Simulation summary

DFT (PBEsol) predicts that monoclinic indium gallium aluminum arsenide (In₃GaAl₂As₆) (space group Cm, monoclinic) ((001) plane strained biaxially by -1.2%) has an effective mass of electrons of 0.04 m₀.

r2SCAN meta-GGA predicts that NaLiGaSbS4 (space group P2/m) (on the lattice of NaLiScSbS4) has a reciprocal of the direction-averaged inverse hole effective mass of 0.600 m₀.

DFT (PBEsol) gives TiPdGe (space group F-43m) a VRH shear modulus G of 55.02 GPa, a Young's modulus (Voigt–Reuss–Hill average) of 147.1 GPa, a total energy with respect to the Pnma structure of 117.3 meV per atom, a Hill-averaged Poisson ratio of 0.337 and a speed of sound (longitudinal, polycrystalline) of 5.495 km s⁻¹.

PET-OMAD-S (machine-learned potential) gives orthorhombic MoTi₂Ge₂Si₄ (space group C222, orthorhombic) (remark: without LO-TO splitting) a maximum zone-center phonon frequency (no LO-TO splitting) of 391 cm-1.

MACE-MPA-0 (machine-learned potential) gives hexagonal yttrium nickel silicide (YNi₃Si₂) (space group P6/mmm, hexagonal) an atomic volume of 14.1 Å^3/atom.

vdW-DF2 predicts that trigonal SnNb₃S₅Se₃ (space group P3m1, trigonal) (1 GPa) has a mean density of states in a window of roughly ±0.4 eV centred on E_F of 0.525 states/eV per atom.

PET-OMat-S (machine-learned potential) gives 2H-CuAlO2 (space group P63/mmc) (+2.4% uniaxial strain along [11-20]) an atomic volume of 10.4 Å^3/atom. In the lab, unstrained CuAlO2 (P63/mmc) shows a volume of 9.99 Å³/atom (diffraction).

HSE06 hybrid DFT predicts that orthorhombic Ti₃Sn intermetallic (space group Cmcm, orthorhombic) (4 GPa) has an atomic volume of 17.1 Å^3/atom.

DFT-LDA gives monoclinic titanium zirconium molybdenum sulfide (Ti₂ZrMoS₈) (space group P2/m, monoclinic) (uniaxially strained by -2.25% along [100]) a mean density of states in a window of roughly ±0.4 eV centred on E_F of 0.446 states/eV per atom and a maximum atom-resolved spin moment of 0.001 μ_B.

DFT (PBEsol) gives monoclinic Co₄Pd₃Pt₂ intermetallic (space group C2/m, monoclinic) a mean distance d_avg of the 12 nearest atoms from the Pt site of 2.656 angstrom.

DFT (PBEsol) gives tetragonal Pd₉InSn₂ intermetallic (space group P4/mmm, tetragonal) (remark: doubtful: two programs disagree under PBEsol) a refractive index n (λ = 193 nm) of 1.496.

HSE06 hybrid DFT gives orthorhombic rubidium lead sulfide (Rb₂PbS₂) (space group Ibam, orthorhombic) an effective mass of electrons of 1.01 m₀.

PET-OMat-S (machine-learned potential) predicts that hexagonal Mn₃Ga intermetallic (space group P6₃/mmc, hexagonal) (4 GPa) (remark: not the ground state) has an atomic volume of 11.5 Å^3/atom.

PET-OMat-S (machine-learned potential) gives MoCr8 (space group I4/mmm) (remark: without LO-TO splitting) a maximum zone-center phonon frequency (no LO-TO splitting) of 343 cm-1.

optB88-vdW predicts that CsCl-type AgLa (space group Pm-3m) has a formation energy per atom of -0.28 eV atom⁻¹.

DFT (PBEsol) gives rhombohedral WCu₄ intermetallic (space group R3̄m, rhombohedral) a B_0 of 187 GPa.

HSE06 hybrid DFT predicts that trigonal ZrSn₂S₃Te₃ (space group P3m1, trigonal) ([112̄0] axis strained by +1.6%, remaining dimensions unchanged) has a mean density of states in a window of roughly ±0.2 eV centred on E_F of 0.134 states/eV per atom.

r²SCAN+D3(BJ) gives monoclinic TaTiS₂Se₂ (space group C2/m, monoclinic) an atomic volume of 20.7 Å^3/atom.

TM gives tetragonal KHg₄Bi₃ intermetallic (space group P4/mmm, tetragonal) a mean density of states in a window of roughly ±0.2 eV centred on E_F of 0.382 states/eV per atom.

MACE-MPA-0 (machine-learned potential) predicts that hexagonal hafnium gold copper carbide (Hf₄AuCuC₂) (space group P6̄m2, hexagonal) has a formation energy per atom of -0.63 eV atom⁻¹.

r2SCAN meta-GGA gives ScIrCo2 (space group P4/mmm) (remark: doubtful: a missing or small moment may come from starting with too little spin, or none) a formation energy per atom of -0.13 eV atom⁻¹.

DFT (PBEsol) gives Fe5Pt2PdNi2 (space group P4/mmm) an a of 2.622 angstrom, a c lattice constant of 18.00 angstrom, a ρ_calc of 11.98 g cm⁻³ and an average nearest-neighbor distance of 2.539 angstrom.

HSE06 hybrid DFT predicts that trigonal NaCsGeF₆ (space group P312, trigonal) has a calculated lowest direct bandgap of 8.312 eV.

DFT-LDA predicts that orthorhombic BeLi₂SiTe₄ (space group Fmm2, orthorhombic) (remark: doubtful: it includes the strain energy of another functional's geometry) has an energy relative to the I4̄ ordering of 47.99 meV per atom.

r2SCAN meta-GGA predicts that rhombohedral Ir₄Sb₄SeS₃ (space group R3, rhombohedral) has a formation energy per atom of -0.58 eV atom⁻¹.

DFT (PBEsol) predicts that ZnNi3 (space group I4/mmm) (on the lattice of NbNi3) has an average nearest-neighbor distance of 2.538 angstrom and a mean distance d_avg of the 12 nearest atoms from the Zn site of 2.562 angstrom.

DFT (PBEsol) predicts that rhombohedral scandium bismuth sulfide (ScBiS₃) (space group R3c, rhombohedral) ((0001) plane strained biaxially by +2%) has a calculated band-gap energy of 1.63 eV.

rVV10 gives triclinic C₁₀H₂₄Cu₂N₄O₈ (space group P1̄, triclinic) (0.5 GPa) (remark: not the ground state) an atomic volume of 8.2 Å^3/atom. In experiments on C10H24Cu2N4O8 (P-1) at ambient pressure, the volume is 8.57 Å³/atom (123 K, diffraction).

PET-OMAD-S (machine-learned potential) predicts that rhombohedral ordered Cd₀.₂Zn₀.₈Te (space group R3̄m, rhombohedral) (remark: without LO-TO splitting) has a maximum zone-center phonon frequency (no LO-TO splitting) of 140 cm-1.

HSE06 hybrid DFT predicts that Cu2CdSnSeTe3 (space group Ama2) (remark: doubtful: it includes the strain energy of another functional's geometry) has a formation energy per atom of -0.37 eV atom⁻¹.

HSE06 hybrid DFT predicts that trigonal ordered Ta₀.₅Nb₀.₅Co₂ (space group P3̄m1, trigonal) (ordered P3̄m1 structure with 62% unlike-atom pairs) has a calculated band-gap energy of 0.00 eV.

DFT (PBEsol) predicts that alpha-Mg₂C₃ (remark: doubtful) has a reciprocal of the direction-averaged inverse hole effective mass of 1.259 m₀.